* BaPbRu2O6 (space group P4_2/mcm): HSE calculated band gap 0.00 eV
* Pb2ZrTiS6 (space group Amm2): HSE calculated band gap 1.30 eV
* Mo3SnS4Se4 (space group Pmm2): GFN1-xTB (tight binding) (remark: doubtful: it relaxed to a cell whose proportions differ from the given one's by over 8%) lowest zone-center optical phonon frequency (negative if imaginary) 12.68 1/cm
* ordered Ga1.5Al0.5O3 (space group R32): GGA-PBEsol ΔH_f -2.25 eV/atom
* VTaSe4 (space group Cmmm), +0.75% uniaxial strain along [001]: CHGNet 0.3.0 (machine-learned potential) strain energy 0.114 meV atom⁻¹, uniaxial stress (tension positive) 0.152 GPa
* KPbCl3 (space group Pm-3m): GGA-PBEsol volume 35.0 Å^3/atom
* CoSi2 (space group P-3m1), at 4 GPa: GGA-PBEsol DOS within ~0.2 eV of E_F 0.520 states/eV per atom, mean Fermi velocity ⟨v_F⟩ 4.549 10⁵ m/s
* ZnZr2NiIn (space group Cmmm): SCAN (remark: doubtful: it includes the strain energy of another functional's geometry) ΔH_f -0.53 eV/atom
* SnZrO3 (space group R3m): GGA-PBE calculated minimum direct band gap 2.761 eV
* In2NAs (space group Pmn2_1), +1.2% biaxial strain in the (001) plane: GGA-PBE calculated band gap 0.00 eV
* ordered Hf0.5Ti0.5N (space group P4/mmm): GGA-PBEsol Debye temperature from elastic constants 643.2 K
* AlSb (space group I-4m2): GGA-PBEsol mass density 5.430 g/cm3, average nearest-neighbor distance ⟨d_NN⟩ 2.821 angstrom, unit cell dimension a 5.427 angstrom, lattice constant c 3.089 angstrom, shortest distance between aluminum and a neighbouring atom 2.821 angstrom; vs experimental value: AlSb (cubic, F-43m): density = 4.26 g/cm³ (298 K)
* In2GaAlO6 (space group Cm), -1% uniaxial strain along [010]: GGA-PBEsol effective mass of electrons 0.22 m_e
* L10 NiFe: GGA-PBE DOS within ~0.2 eV of E_F 0.624 states/eV per atom, mean Fermi velocity ⟨v_F⟩ 4.670 10⁵ m/s, spin polarization near E_F -28.80 %, maximum atom-resolved spin moment 2.535 μB; vs experimental value: NiFe (alloy, Fm-3m): ordered moment = 2.6 μB (for Fe, neutron diffuse scattering)
* WMo5 (space group C2/m), +3% biaxial strain in the (100) plane: r²SCAN first-shell W bond distance (max.) 2.815 angstrom, strain perpendicular to the (100) plane -2.448 %
* LaScO3 (space group C2/m): PW91 harmonic average of the effective mass of holes over crystal directions 1.681 m_e
* InGa3Al2N6 (space group P3m1): GGA-PBEsol harmonic average of the effective mass of holes over crystal directions 0.698 m_e
* Mg3PdAu8 (space group P-4m2), on the lattice of Mg3PdCu8: GGA-PBEsol DOS within ~0.4 eV of E_F 0.252 states/eV per atom
* NaCsSe (space group P4/nmm): GGA-PBEsol (remark: without LO-TO splitting) highest Γ-point phonon frequency 204 1/cm
* BaPbHf2O6 (space group P4/mmm), -1.6% biaxial strain in the (001) plane: r²SCAN harmonic average of the effective mass of holes over crystal directions 0.550 m_e, strain energy 9.307 meV atom⁻¹, mean biaxial stress (tension positive) -6.730 GPa
* NbWVSi6 (space group I4mm): PET-OMat-S (machine-learned potential) compression modulus 178 GPa
* Fe2Co3Pt (space group Cmmm), -2% uniaxial strain along [001]: MACE-MPA-0 (machine-learned potential) volume 12.4 Å^3/atom
* ordered InP0.5As0.5 (space group P-4m2): HSE06@PBE calculated minimum direct band gap 0.960 eV
* InAlO3 (space group R-3c), on the lattice of YAlO3: GGA-PBEsol (remark: without LO-TO splitting) highest Γ-point phonon frequency 690 1/cm